Simulation summary

rev-vdW-DF2 gives trigonal InB2N2Sb (P3m1, no. 156) (at 3 GPa) a volume of 11.8 Å³/atom.
MEAM (force field) predicts that Co (Im-3m) has a volume of 11.1 Å³/atom. In experiments on Co (Fm-3m), the volume is 11.13 Å³/atom (291 K, diffraction).
EAM (force field) gives trigonal intermetallic CoNiCu (P3m1, no. 156) (-1.6% uniaxial deformation along [11-20]) a volume of 11.2 Å³/atom.
PBEsol gives orthorhombic intermetallic Ag3Cu3Sn2 (Pmm2, no. 25) (at 10 GPa) a volume of 15.0 Å³/atom.
SevenNet-0+D3(BJ) (machine-learned potential) gives orthorhombic lead hafnium titanium oxide Pb3HfTi2O9 (Cmmm, no. 65) a volume of 13.0 Å³/atom.
SevenNet-l3i5+D3(BJ) (machine-learned potential) gives α-quartz-type CO2 (at 2.5 GPa) a volume of 7.4 Å³/atom. As measured, CO2 (Pa-3) at ambient pressure has a volume of 14.82 Å³/atom (150 K, diffraction).
vdW-DF2 gives monoclinic Hf5N5O2 (C2/m, no. 12) (-1.5% uniaxial deformation along [010]) a volume of 12.3 Å³/atom.
PBEsol gives tetragonal intermetallic NbAl2 (I4/mmm, no. 139) (at 9 GPa) a volume of 15.2 Å³/atom.
PBEsol gives orthorhombic SrMgHfZrO6 (Pmm2, no. 25) (at 2 GPa) a volume of 13.8 Å³/atom.
SevenNet-l3i5 (machine-learned potential) predicts that Nb4CN3 (Pm-3m) has a volume of 11.1 Å³/atom.
PBE+D3(BJ) predicts that hexagonal niobium tungsten sulfide NbWS4 (P-6m2, no. 187) (+0.5% (0001) biaxial strain) has a volume of 18.1 Å³/atom.
EAM (force field) gives Mo (Im-3m) a volume of 15.6 Å³/atom. As measured, it has a volume of 15.58 Å³/atom (diffraction).
r²SCAN predicts that tetragonal intermetallic BaAl4 (I4/mmm, no. 139) (+4.5% (001) biaxial strain) has a volume of 25.0 Å³/atom.
PBE predicts that tetragonal Ge2Si (I4/mmm, no. 139) has a volume of 18.7 Å³/atom.
PBEsol gives ScZrMnCo (P4mm) a volume of 15.3 Å³/atom.
PET-OMat-S (machine-learned potential) gives Nb2Cu (P4/mmm) a volume of 18.3 Å³/atom.